Calculated properties

At the PBE level, SrTiO$_{3}$ (P6$_{3}$/mmc) (+1.2% biaxial strain in the (0001) plane) shows a cell volume per atom of 12.9 Å³ per atom. Experimentally, unstrained SrTiO3 (Pm-3m) has a volume of 11.91 Å³/atom (diffraction).
According to PBE, SrCa$_{2}$F$_{6}$ (I4/mmm) has a Voigt–Reuss–Hill shear modulus of 34.28 GPa, a Young's modulus (Voigt–Reuss–Hill average) of 88.86 GPa, a C$_{11}$ of 115.0 GPa, a C$_{12}$ of 61.09 GPa and a C$_{13}$ of 39.76 GPa.
At the PBEsol level, HfZrNb4N6 (C2/m) shows a cell volume per atom of 10.9 Å³ per atom.
According to MACE-MPA-0 (machine-learned potential), Fe$_{2}$CoPdNi$_{4}$ (C2/m) has a lowest optical phonon frequency at Γ (imaginary shown as negative) of 102.9 1/cm.